We ran DFT (LDA) on an isolated sheet of ordered WS1.25Se0.75 (Cm, No. 8) (2 layers thick) (remark: doubtful) and found that its electron affinity is 3.69 eV. When a slab model of the (0001) surface of Cu (approximately 14 Å thick, with Co on the outermost Cu sites) is calculated with DFT (LDA), the density of states within about 0.2 eV of the Fermi level is 0.778 states/eV per atom, the spin polarisation near the Fermi level is -58.73 % and the largest spin moment on one atom is 1.598 μB. When AlGa2AsSb2 (P3m1, No. 156) is calculated with DFT-PBEsol, the volume is 26.9 Å³ per atom. When the neutral point defect V_O (site 1 of 4) in ordered Hf0.5Ti0.5O2 (P2_1, No. 4) (24-atom supercell) is calculated with DFT-PBEsol, the mean outward shift of the defect site's first shell of neighbours is 0.032 Å and the largest shift of a host atom is 0.140 Å. We ran HSE06@PBE on AlGaInN3 (P2_1, No. 4) and found that its calculated smallest direct gap is 2.863 eV. We ran SevenNet-0 (machine-learned potential) on a neutral O vacancy (3-fold site) in M'-YTaO4 (P2/c) (24-atom cell, from the pure elements) and found that its defect formation energy is 6.94 eV. We ran DFT-PBE on BaPbSr2Hf4O12 (P4/mmm) and found that its volume is 14.3 Å³ per atom. When a slab model of the (0001) surface of La (approximately 9 Å thick, with Y on the outermost La sites) is calculated with WC, the density of states within about 0.2 eV of the Fermi level is 2.191 states/eV per atom. When the point defect Al_Sn in Sn2Ag (Fm-3m, No. 225) (sublattice concentration 1/16) is calculated with rev-vdW-DF2 (remark: doubtful), the density of states within about 0.4 eV of the Fermi level is 0.475 states/eV per atom. When the (100) surface of LaSbTe (P4/nmm) (10.9 Å film) is calculated with DFT-PBEsol, the density of states within about 0.2 eV of the Fermi level is 0.447 states/eV per atom. When the InScYN3 (010) surface (Imm2, No. 44) (9.4 Å thick) is calculated with DFT-r2SCAN, the mean distance to the nearest neighbour is 2.277 Å, the distance between the film's outermost nuclei is 7.131 Å and the shortest distance between two atoms is 2.208 Å. When PtSnS2SeTe (Pm, No. 6) is calculated with SevenNet-l3i5+D3(BJ) (machine-learned potential) (remark: doubtful: it relaxed to a cell whose proportions differ from the given one's by over 8%), the volume is 22.9 Å³ per atom. When trigonal Te (P3_121, No. 152) is calculated with PET-OMat-S+D3(BJ) (machine-learned potential), the bulk modulus is 33 GPa. Experimentally, it has a bulk modulus of 23 GPa (measurement temperature between 1 and 300 K). We ran DFT-PBE on Cl substituting for O in a sheet of VOBr (25% Cl) and found that its density of states within about 0.4 eV of the Fermi level is 0.595 states/eV per atom, its spin polarisation near the Fermi level is 99.01 %, its net spin moment of the cell is 9 μB and its largest spin moment on one atom is 2.336 μB. When the (100) surface of Cs2InAlBr4Cl2 (I4/mmm) (11.9 Å film) is calculated with DFT-PBEsol (remark: doubtful: the cell's symmetry or starting geometry may have kept it from a lower structure), the electron affinity is 3.72 eV. We ran DFT-PBEsol on an isolated sheet of Pt4Se3STe4 (remark: doubtful) and found that its electron affinity is 4.77 eV. When the point defect Al_Cd (site 4 of 4) in Zn2Cd4Se3Te3 (Cm, No. 8) (x_Al = 25%) is calculated with TPSS, the calculated widest gap near the Fermi level is 0.522 eV and the calculated gap between filled and empty levels is 0.000 eV. When the neutral point defect Pd_Se in PdSe2 (Pbca, No. 61) (24-atom supercell) is calculated with rVV10, the density of states within about 0.4 eV of the Fermi level is 0.616 states/eV per atom. We ran DFT-r2SCAN on the neutral point defect V_Te in TlLi3Te3 (Pm-3m, No. 221) (28-atom supercell) (remark: doubtful) and found that its density of states within about 0.4 eV of the Fermi level is 0.168 states/eV per atom. When the (11-20) surface of TiTaCN (R3m) (9.2 Å film) is calculated with DFT-PBE, the work function is 3.62 eV. When the (001) surface of W2Ag (Fmmm) (20.8 Å film) is calculated with WC, the work function is 5.51 eV. We ran DFT (LDA) on Zn2PBr (R3m) (remark: without LO-TO splitting) and found that its top optical phonon is 363 cm⁻¹. When the (10-10) surface of Ti3CN2 (P-3m1) (7.9 Å film) is calculated with DFT-PBE, the density of states within about 0.2 eV of the Fermi level is 0.416 states/eV per atom. When the Co2Hf3Ge3 (001) surface (Cmcm, No. 63) (19.7 Å thick) is calculated with DFT-r2SCAN, the density of states within about 0.2 eV of the Fermi level is 0.626 states/eV per atom. When a neutral Ta vacancy (next to 4 Mo, 8 Ta and 2 W) in Ta3WMo2 (Amm2) (24-atom cell, from the pure elements) is calculated with r²SCAN+SOC (remark: doubtful: it includes the strain energy of another functional's geometry), the defect formation energy is 3.63 eV. When the scheelite-type AgO4I (001) surface (5.8 Å thick) is calculated with DFT-PBEsol, the calculated band gap is 0.21 eV. In experiments on bulk AgO4I (I41/a), the optical gap is 1.69 eV (powder, direct, UV-vis diffuse reflectance). We ran DFT-PBEsol on delta-PbCsI3 and found that its volume is 43.8 Å³ per atom. When it is measured, the volume is 44.39 Å³/atom (293 K, diffraction). When a neutral Ta-on-Nb antisite (site 2 of 2) in TaNbN2 (Cm) (24-atom cell, from the pure elements) is calculated with PET-OMAD-S (machine-learned potential), the defect formation energy is -0.02 eV. We ran DFT-PBEsol on the neutral point defect V_Nb (site 2 of 4) in Nb5TaC6 (P-6, No. 174) (36-atom supercell) and found that its density of states within about 0.4 eV of the Fermi level is 0.352 states/eV per atom. When the TlScS2 (11-20) surface (P6_3/mmc, No. 194) (9.5 Å thick) is calculated with DFT-r2SCAN (remark: doubtful: it includes the strain energy of another functional's geometry), the surface energy is 0.64 J/m². When a neutral O vacancy (site 2 of 3) in GeSi3O8 (Cmmm) (24-atom cell, from the pure elements) is calculated with SevenNet-l3i5 (machine-learned potential), the defect formation energy is 4.99 eV. We ran HSE03 on the CuLiHBr (11-20) surface (R3m, No. 160) (7.5 Å thick) and found that its ionization potential is 6.02 eV.